Computed values

1. ScGe2SbTe5 (space group P3m1), neutral Sc vacancy (VSc), 36-atom cell, chemical potentials of the pure elements: rev-vdW-DF2 defect formation enthalpy ΔHf 4.28 eV
2. potassium telluride (space group Immm), Bi dopant on a Te site (BiTe), +1% (110) epitaxial strain, dopant fraction 1/8: DFT (PBE) total magnetization of the cell 1 μ_B, maximum local spin moment 0.233 μ_B
3. RbLi2H3 (space group P-3m1), Cd dopant on a Li site (CdLi), sublattice concentration 1/8: DFT (r2SCAN) (remark: doubtful) average distance from the impurity site to the 6 nearest atoms 2.231 Å, relative variation of the volume per atom 2.826 %
4. Ga3InN4 (space group Pmc21): PET-OMAD-S+D3(BJ) (machine-learned potential) volume 12.1 Å3/atom
5. (10-10)-oriented wurtzite boron phosphide surface, 13.9 Å thick film: DFT (LDA) (remark: doubtful: it includes the strain energy of another functional's geometry) γ_surf 1.74 J m⁻²
6. (001)-oriented B33 HfNi surface (space group Cmcm), 8.1 Å thick film: SevenNet-0 (machine-learned potential) γ_surf 1.83 J m⁻²
7. SnF4 (space group I4/mmm): MS2 computed band gap Eg 3.60 eV
8. ruthenium(IV) oxide (space group Pa-3), neutral N interstitial (N(i)), O-rich limit, 24-atom supercell: DFT (PBE) (remark: doubtful: it includes the strain energy of another functional's geometry) defect formation enthalpy ΔHf 5.72 eV
9. β-GaS (space group P63/mmc): PBE+D3(BJ) computed min. direct gap 1.628 eV; vs expt.: smallest direct gap 3.05 eV
10. CuAgO (space group Cmme): MACE-MPA-0 (machine-learned potential) ΔHf -0.35 eV per atom
11. TaMoN2 (space group P-3m1): DFT (PBEsol) DOS within ~0.4 eV of EF 0.423 states/eV per atom
12. (100)-oriented LaPdRuSn2 surface (space group I-4m2), 8.9 Å thick film: DFT (PBE) E_vac − EF 3.70 eV
13. GeSi3 (space group P3m1), P dopant on a Ge site (PGe) (site 3 of 3), sublattice concentration 1/9: hybrid DFT (HSE06) (remark: doubtful) total magnetization of the cell 0.500 μ_B, maximum local spin moment 0.016 μ_B
14. RbKBrI (space group P4/mmm), (110) surface, 3.5 Å film: PBE+D3(BJ) CBM depth below vacuum 1.60 eV
15. B2 cobalt monosilicide, Ir dopant on a Co site (IrCo), sublattice concentration 1/16: rSCAN DOS within ~0.4 eV of EF 0.319 states/eV per atom, spin polarisation near the Fermi level -25.52 %, total magnetization of the cell 14.95 μ_B, maximum local spin moment 1.060 μ_B
16. Sc2PBr3 (space group P4/mmm): DFT (PBE) volume 25.6 Å3/atom
17. TaNbCN (space group R3m), neutral Ta vacancy (VTa), 28-atom cell, chemical potentials of the pure elements: PET-OMAD-S (machine-learned potential) defect formation enthalpy ΔHf 2.54 eV
18. (100)-oriented GeSc2Te4 surface (space group I-4m2), 5.9 Å thick film: DFT (PBE) mean NN distance 2.783 Å, distance between the top and bottom atomic planes of the slab 3.756 Å, minimum nearest-neighbour distance 2.752 Å
19. Hf4CN3 (space group Pm-3m), neutral Hf vacancy (VHf) (next to 6 N), 32-atom cell, chemical potentials of the pure elements: DFT (PBEsol) defect formation enthalpy ΔHf 3.12 eV
20. M'-yttrium tantalate, N dopant on an O site (NO) (4-fold site), 12.5% N doping: DFT (PBE) total magnetization of the cell 1 μ_B, maximum local spin moment 0.491 μ_B
21. InGaSeTe (space group R3m), two-dimensional (2D) nanosheet, number of layers: 3: PBE+D3(BJ) (remark: doubtful) IP 5.22 eV
22. (001)-oriented magnesium metagermanate surface (space group C2/m), 22.9 Å thick film: PBE0 computed band gap Eg 3.79 eV; vs expt.: bulk MgGeO3 (Pbca): optical gap 5.68 eV (polycrystal, 295 K, diffuse reflectance)
23. SnSSe (space group P3m1), Bi dopant on a Se site (BiSe) (site 1 of 2), sublattice concentration 1/8: PBE+D3 computed HOMO-LUMO gap 0.000 eV
24. KSbO2 (space group C2/c): DFT (PBEsol) minimum nearest-neighbour distance 1.989 Å